First-principles data

According to GGA-PBEsol, rhodium aluminide (No. 194) has a density ρ of 7.828 g/cm3, an average nearest-neighbor distance ⟨d_NN⟩ of 2.559 Å, an a-axis lattice constant of 2.848 Å, a c lattice constant of 7.843 Å and a ⟨d_NN⟩ (Rh site, 12-fold coordination) of 2.704 Å. Experimentally, RhAl (Pm-3m) has a density of 8.1 g/cm³ (X-ray). At the GGA-PBEsol level, ordered Sc0.25Al0.5Ga0.25N (No. 166) shows a density ρ of 5.010 g/cm3, an average nearest-neighbor distance ⟨d_NN⟩ of 2.082 Å, an a-axis lattice constant of 2.979 Å, a c lattice constant of 29.06 Å and a ⟨d_NN⟩ (Al site, 6-fold coordination) of 2.062 Å. According to GGA-PBEsol, rock-salt hafnium monocarbide (-1% biaxial strain in the (110) plane) has a density ρ of 13.13 g/cm3, an average nearest-neighbor distance ⟨d_NN⟩ of 2.280 Å, a distance from carbon to the closest atom in its first coordination shell of 2.280 Å, a maximum first-shell bond length around carbon of 2.298 Å and a (110) out-of-plane strain of 0.524 %. Experiment gives unstrained HfC (cubic, Fm-3m) a density of 12.3 g/cm³ (293 K). According to r2SCAN meta-GGA, C15 CaIr2 has a density ρ of 13.22 g/cm3, an average nearest-neighbor distance ⟨d_NN⟩ of 2.814 Å, an a-axis lattice constant of 7.527 Å and a ⟨d_NN⟩ (Ca site, 16-fold coordination) of 3.155 Å. When it is measured, a = 7.545 Å (C15). At the r2SCAN meta-GGA level, rhombohedral lanthanum gallate (No. 167) shows a density ρ of 7.204 g/cm3, an average nearest-neighbor distance ⟨d_NN⟩ of 2.068 Å, an a-axis lattice constant of 5.539 Å, a c lattice constant of 13.36 Å and a ⟨d_NN⟩ (Ga site, 6-fold coordination) of 1.979 Å. Experimentally, it has a = 5.543, c = 13.437 Å (trigonal). Experimentally, LaGaO3 (perovskite, Pnma) has a density of 7.208 g/cm³ (from unit-cell volume). At the GGA-PBEsol level, W2AlN (No. 194) shows a density ρ of 13.42 g/cm3, an average nearest-neighbor distance ⟨d_NN⟩ of 2.321 Å, an a-axis lattice constant of 2.812 Å, a c lattice constant of 14.77 Å and a ⟨d_NN⟩ (W site, 3-fold coordination) of 2.168 Å. According to GGA-PBEsol, β-W-type Nb3In has a density ρ of 8.969 g/cm3, an average nearest-neighbor distance ⟨d_NN⟩ of 2.709 Å, an a-axis lattice constant of 5.262 Å and a ⟨d_NN⟩ (In site, 12-fold coordination) of 2.942 Å. As measured, it has a = 5.303 Å (experimental column of Table I). According to GGA-PBEsol, B1 magnesium selenide has a density ρ of 4.243 g/cm3, an average nearest-neighbor distance ⟨d_NN⟩ of 2.724 Å, an a-axis lattice constant of 5.448 Å and a ⟨d_NN⟩ (Mg site, 6-fold coordination) of 2.724 Å. Measurements on MgSe (Fm-3m) find a density of 4.21 g/cm³ (rock salt) and a = 5.451 Å (NaCl type). According to r2SCAN meta-GGA, CsS2 (I4/mmm) has a density ρ of 3.071 g/cm3, an average nearest-neighbor distance ⟨d_NN⟩ of 2.461 Å, an a-axis lattice constant of 4.925 Å, a c lattice constant of 8.785 Å and a S-site bond distance averaged over the first neighbor shell of 1.993 Å. According to GGA-PBEsol, HfSnTe4 (No. 82) has a density ρ of 6.203 g/cm3, an average nearest-neighbor distance ⟨d_NN⟩ of 2.735 Å, an a-axis lattice constant of 6.099 Å, a c lattice constant of 11.62 Å and a ⟨d_NN⟩ (Te site, 2-fold coordination) of 2.759 Å. At the GGA-PBEsol level, antifluorite rubidium selenide shows a density ρ of 3.305 g/cm3, an average nearest-neighbor distance ⟨d_NN⟩ of 3.442 Å, an a-axis lattice constant of 7.949 Å and a ⟨d_NN⟩ (Rb site, 4-fold coordination) of 3.442 Å. Experimentally, it has a density of 3.16 g/cm³ (cubic) and a = 8.01 Å (cubic). According to GGA-PBEsol, chalcopyrite copper indium diselenide has a density ρ of 5.784 g/cm3, an average nearest-neighbor distance ⟨d_NN⟩ of 2.452 Å, an a-axis lattice constant of 5.768 Å, a c lattice constant of 11.61 Å and a ⟨d_NN⟩ (Se site, 4-fold coordination) of 2.508 Å. Measurements on it find a density of 5.75 g/cm³ and a = 5.785, c = 11.56 Å (chalcopyrite, 298 K). At the GGA-PBEsol level, rock-salt SnTe (Fm-3m) shows a density ρ of 6.622 g/cm3, an average nearest-neighbor distance ⟨d_NN⟩ of 3.137 Å, an a-axis lattice constant of 6.275 Å and a ⟨d_NN⟩ (Sn site, 6-fold coordination) of 3.137 Å. In experiments on it, the density is 6.45 g/cm³ (cubic) and a = 6.327 Å (NaCl type, tin-saturated). According to GGA-PBEsol, body-centered tetragonal indium has a density ρ of 7.449 g/cm3. When it is measured, the density is 7.31 g/cm³ (A6, 298 K). According to GGA-PBEsol, TaWCu2 (No. 225) has a density ρ of 14.54 g/cm3, an average nearest-neighbor distance ⟨d_NN⟩ of 2.633 Å, an a-axis lattice constant of 6.080 Å and a ⟨d_NN⟩ (Cu site, 8-fold coordination) of 2.633 Å. At the GGA-PBEsol level, ordered NaI0.25Cl0.75 (No. 221) shows a density ρ of 2.667 g/cm3, an average nearest-neighbor distance ⟨d_NN⟩ of 2.936 Å, an a-axis lattice constant of 5.872 Å, a mean separation ⟨d⟩ between chlorine and its 6 closest neighbors of 2.936 Å and a mean separation ⟨d⟩ between iodine and its 6 closest neighbors of 2.936 Å.